As measured, Zn0.75Mg0.25S (alloy, P63mc) has a band gap of 3.95 eV (film, 300 K, optical transmission). At the r2SCANh level, Bi substituting for S (site 8 of 8) in MgZn3S4 [P3m1] (4.17% Bi substitution) (remark: doubtful: a hybrid seldom loses a moment, so this one has probably kept a false state from its start) shows a calculated widest DOS gap near the Fermi level E_F of 1.770 eV, a calculated energy gap between occupied and unoccupied states of 0.000 eV, a net spin magnetic moment per cell of 0.000 μB and a largest local magnetic moment (spin contribution) of 0.000 μB.
In the lab, undoped HfO2 (monoclinic, P21/c) shows a band gap of 6.0 eV (approximate). At the r2SCANh level, As substituting for O (3-fold site) in monoclinic hafnium oxide (1 in every 16 substituted) shows a calculated widest DOS gap near the Fermi level E_F of 1.784 eV, a calculated energy gap between occupied and unoccupied states of 1.784 eV, a net spin magnetic moment per cell of 1 μB and a largest local magnetic moment (spin contribution) of 0.426 μB.
At the vdW-DF-cx level, WMo3S3Se5 [Cm] shows a calculated widest DOS gap near the Fermi level E_F of 0.880 eV and a calculated energy gap between occupied and unoccupied states of 0.880 eV.
According to DSH, AsOF [P21] has a calculated widest DOS gap near the Fermi level E_F of 6.656 eV and a calculated energy gap between occupied and unoccupied states of 6.656 eV.
According to DFT (PBEsol), Zr substituting for Sr in cubic double perovskite strontium aluminum niobate (1 in every 8 substituted) has a calculated widest DOS gap near the Fermi level E_F of 2.496 eV and a calculated energy gap between occupied and unoccupied states of 0.430 eV.
At the PBE0-1/3+SOC level, LaAgSeTe [R-3m] shows a calculated widest DOS gap near the Fermi level E_F of 3.166 eV and a calculated energy gap between occupied and unoccupied states of 3.166 eV.
According to r2SCANh, Ti substituting for In (site 8 of 8) in In8As5Sb3 [Pm] (1 in every 16 substituted) (remark: doubtful: the cell isn't fully relaxed) has a calculated widest DOS gap near the Fermi level E_F of 0.290 eV, a calculated energy gap between occupied and unoccupied states of 0.290 eV, a net spin magnetic moment per cell of 1 μB and a largest local magnetic moment (spin contribution) of 0.917 μB.
According to hybrid DFT (HSE06), As substituting for S (next to 3 Cd and 3 Pb) in Pb3CdS2Se2 [R3m] (1 in 8) (remark: doubtful: a hybrid seldom loses a moment, so this one has probably kept a false state from its start) has a calculated widest DOS gap near the Fermi level E_F of 0.877 eV, a calculated energy gap between occupied and unoccupied states of 0.000 eV, a net spin magnetic moment per cell of 0.000 μB and a largest local magnetic moment (spin contribution) of 0.000 μB.
According to hybrid DFT (HSE06), P substituting for O (site 1 of 3) in Cs2CO3 [P21/c] (1 in 12) (remark: doubtful) has a calculated widest DOS gap near the Fermi level E_F of 2.028 eV.
At the hybrid DFT (HSE06) level, Sn substituting for Al (next to 4 P) in Ga3Al2P4Sb [Cm] (1 in every 6 substituted) shows a calculated widest DOS gap near the Fermi level E_F of 1.313 eV and a calculated energy gap between occupied and unoccupied states of 0.000 eV.
According to DFT (r2SCAN), MgIn2Se4 [P-42m] has a calculated widest DOS gap near the Fermi level E_F of 1.594 eV and a calculated energy gap between occupied and unoccupied states of 1.594 eV.
As measured, KTaO3 (Pm-3m) has a band gap of 3.5 eV (powder, diffuse reflectance). According to PBEsol0, KTaO3 (potassium tantalate) [Pm-3m] has a calculated widest DOS gap near the Fermi level E_F of 4.289 eV and a calculated energy gap between occupied and unoccupied states of 4.289 eV.